Calculated properties

lanthanum sesquioxide (La2O3) (#132), spin-unpolarized by DFT-r2SCAN => formation energy from the elements -3.50 eV/atom [observed: La2O3 (A-type hexagonal, P-3m1): formation enthalpy = -1793.7 kJ/mol]
MnP-type nickel monosilicide by DFT-r2SCAN => mass density 6.06 g cm⁻³, cohesive energy (E_coh) 5.14 eV/atom, density of states at the Fermi level 0.248 per eV per atom [observed: density = 5.92 g/cm³ (orthorhombic, theoretical density)]
V5W4Si7 (#23), spin-unpolarized by DFT-r2SCAN => mass density 9.23 g cm⁻³, cohesive energy (E_coh) 5.87 eV/atom, density of states at the Fermi level 0.522 per eV per atom
La4BiSbO10 (#62), spin-unpolarized by r2SCAN+rVV10 => mass density 7.09 g cm⁻³, cohesive energy (E_coh) 6.17 eV/atom
Sc2WTe5 (#149) by r2SCAN+rVV10 => formation energy from the elements -0.89 eV/atom
CoSO3·5H2O (#1) by r2SCAN+rVV10 => mass density 2.34 g cm⁻³, formation energy ΔEcp relative to the most competing phases 43 meV/atom, cohesive energy (E_coh) 3.82 eV/atom
Cr5CoGa3 (I4mm), bands: pbesol by PBEsol+Gutzwiller => mass enhancement in the Gutzwiller approximation 1.19, Sommerfeld constant per mole of formula units from the Gutzwiller method 33.1 mJ/(mol K²), RMS local magnetic moment along one axis on the most magnetic site (Gutzwiller approximation) 1.96 Bohr magnetons
Ba6In4NOF25 (#6), start: r²SCAN by G₀W₀@r2SCAN => minimum direct band gap Eg (G0W0 on r2SCAN) 5.00 eV, difference between the direct and fundamental band gaps (G0W0 from r2SCAN) 0.00 eV
TiSiB (#47) by DFT-r2SCAN => volume per atom 11.2 Å3/atom
NaFeGa4O8 (P2/m), (10-1) surface by r2SCAN+U => VBM depth below vacuum 6.26 eV
TiGe3N5 (#156) by DFT-r2SCAN => mass density 5.41 g cm⁻³, formation energy ΔEcp relative to the most competing phases 78 meV/atom, cohesive energy (E_coh) 4.96 eV/atom, density of states at the Fermi level 0.08 per eV per atom
Ga2Sn2O5 (#65) by r2SCAN+rVV10 => net magnetization 0.00 Bohr magnetons per atom
PtCdIn2 (010) surface (#63) by DFT-r2SCAN => E_vac − EF 3.96 eV
hexagonal divanadium nitride by DFT-r2SCAN => net magnetization 0.00 Bohr magnetons per atom
Lu2MnFeO6 (P21/c) by DFT-r2SCAN => mass density 8.49 g cm⁻³, cohesive energy (E_coh) 6.24 eV/atom
CuMnS4 (010) surface (#14) by DFT-r2SCAN => E_vac − EF 5.06 eV
Cs2Te (P63/mmc) by r2SCAN+rVV10 => mass density 3.86 g cm⁻³, formation energy ΔEcp relative to the most competing phases 149 meV/atom, cohesive energy (E_coh) 2.46 eV/atom [observed: Cs2Te (Pnma): density = 4.3 g/cm³ (pycnometric)]
MoN2 (P63/mmc) by DFT-r2SCAN => mass density 7.27 g cm⁻³, cohesive energy (E_coh) 5.48 eV/atom
Na4TcSe5 (#2), spin-unpolarized by DFT-r2SCAN => volume per atom 23.6 Å3/atom
kagome iron monostannide (#191) by DFT-r2SCAN => formation energy from the elements 0.07 eV/atom
La3Re3O11 (#201) by DFT-PBEsol => formation energy from the elements -2.49 eV/atom
YGe3N5 (P21) by DFT-r2SCAN => mass density 5.51 g cm⁻³, formation energy ΔEcp relative to the most competing phases 52 meV/atom, cohesive energy (E_coh) 4.92 eV/atom
CdFe4V2O12 (#1) by r2SCAN+U => net magnetization 0.00 Bohr magnetons per atom
Ba5C2F2 (#139) by DFT-r2SCAN => mass density 3.68 g cm⁻³, cohesive energy (E_coh) 4.41 eV/atom, density of states at the Fermi level 0.58 per eV per atom
Mn2BiSb (#62), double counting: fixed, kelvin: 600 by r2SCAN+DMFT at 600 K with a fixed double counting => DMFT magnetic-ion character of the band-edge states (lesser of the two edge values, 0 if there is no gap or a broad band defines it) 0.00 %
Pd5C3Bi (#5) by r2SCAN+rVV10 => formation energy from the elements -0.11 eV/atom
SrCuCrF6 (#163) by r2SCAN+U (remark: the magnetic order is undecided) => net magnetization 0.33 Bohr magnetons per atom
GeWTe3 (#12) by r2SCAN+rVV10 => net magnetization 0.00 Bohr magnetons per atom
tantalum trisulphide (TaS3) (#11) by r2SCAN+rVV10 => volume per atom 18.7 Å3/atom [observed: TaS3 (C2/m): volume = 19.46 Å³/atom (293 K, diffraction)]
dolomite-type SrMg(CO3)2 by DFT-r2SCAN => shear modulus μ 38 GPa, elastic modulus 100 GPa
molybdenite (moly disulfide) (#194) by r2SCAN+rVV10 => net magnetization 0.00 Bohr magnetons per atom
Cs2BeMoO4 (#216) by DFT-r2SCAN => volume per atom 17.4 Å3/atom